Simulation summary

Crystal & Symmetry & System & Functional & Remark & Result & measured \\
\hline
Ru2Al3 & I4/mmm & - & PBEsol & - & N(E) within ~0.4 eV of E$_{F}$ 0.344 states/eV per atom & - \\
HfTiPd$_{6}$ & P4/mmm, #123 & 2/2 SL & HSE06 & doubtful: it includes the strain energy of another functional's geometry & E$_{f}$ -0.90 eV atom⁻¹ & - \\
CoIn$_{2}$ & P4/mmm, #123 & - & RPA@r2SCAN & - & E$_{f}$ 0.00 eV atom⁻¹ & - \\
Ag$_{2}$ScAlO$_{4}$ & P2/m, #10 & 1/1 SL & PBEsol & - & calculated bandgap 1.72 eV & - \\
CrSCl & - & atomically thin sheet, bilayer, parallel stacking, Cl over Cr & LDA & - & magnetization M 1.00 μ_B/atom & - \\
A15 V3Si & Pm-3n & - & LDA & doubtful: it includes the strain energy of another functional's geometry & E$_{f}$ -0.51 eV atom⁻¹ & formation enthalpy -36.9 kcal/mol (298 K) \\
K$_{2}$InCuCl$_{6}$ & Fm$\bar{3}$m, #225 & - & r²SCAN & - & ρ$_{calc}$ 3.088 g/cm3; mean nearest-neighbour distance 2.698 Å; a 10.03 Å; mean separation ⟨d⟩ between potassium and its 12 closest neighbors 3.547 Å & - \\
W$_{2}$SiGe$_{3}$ & Amm2, #38 & - & PBEsol & - & bulk modulus K 201 GPa & - \\
CsAgCdSe2 & I-4m2 & - & r²SCAN & - & calculated bandgap 1.23 eV & - \\
MgAsP & I212121 & 1 + 1 superlattice & MACE-MPA-0 (machine-learned potential) & - & G$_{VRH}$ 14.95 GPa; Young's modulus (Voigt–Reuss–Hill average) 40.46 GPa; Γ-point frequency of the computational cell's topmost phonon branch 302.9 cm⁻¹; VRH Poisson's ratio 0.353; polycrystalline longitudinal sound velocity 4.554 km/s; transverse sound velocity v$_{t}$ of the polycrystalline aggregate 2.171 km/s & - \\
bct Sn & I4/mmm, #139 & - & PBEsol & - & atomic volume 26.2 A^3/atom & volume 29.51 Å³/atom (diffraction) \\
SiGeSe$_{2}$S$_{2}$ & P2$_{1}$, #4 & 2/2 SL & PET-MAD-S 1.6+D3(BJ) (machine-learned potential) & - & G$_{VRH}$ 10.43 GPa; Young's modulus (Voigt–Reuss–Hill average) 26.02 GPa; VRH Poisson's ratio 0.248 & - \\
La2Lu2Si2O & I4/mmm & - & HSE12s & - & calculated bandgap 0.00 eV & - \\
MgPtGa & P6$_{3}$/mmc, #194 & - & BEEF-vdW & - & N(E) within ~0.4 eV of E$_{F}$ 0.317 states/eV per atom & - \\
Al$_{3}$BiTe$_{2}$ & I4/mmm, #139 & - & PET-OMAD-S (machine-learned potential) & - & atomic volume 24.5 A^3/atom & - \\
LiBS2 & I-42d & - & PBEsol & - & atomic volume 14.5 A^3/atom & - \\
TaMoS$_{3}$Se & Pmc2$_{1}$, #26 & - & rev-vdW-DF2 & - & atomic volume 19.3 A^3/atom & - \\
PdRhAl$_{4}$ & P4/mmm, #123 & 1/1 SL & HSE06 & - & N(E) within ~0.4 eV of E$_{F}$ 0.354 states/eV per atom & - \\
PtTe & P6$_{3}$/mmc, #194 & - & PBEsol & - & N(E) within ~0.4 eV of E$_{F}$ 0.546 states/eV per atom & - \\
WO$_{2}$ & Pnma, #62 & - & vdW-DF-C09 & - & N(E) within ~0.4 eV of E$_{F}$ 0.274 states/eV per atom & - \\
NaCaSb & F$\bar{4}$3m, #216 & - & M05 & - & calculated bandgap 3.41 eV & - \\
VPdPt$_{4}$ & C2/m, #12 & - & MACE-MPA-0 (machine-learned potential) & - & atomic volume 15.2 A^3/atom & - \\
GaTeSiAs & - & atomically thin sheet & HSE06+D3 & - & calculated bandgap 1.96 eV & - \\
YNi$_{2}$Ge$_{2}$ & P4/nmm, #129 & - & HSE06 & - & calculated bandgap 0.00 eV & - \\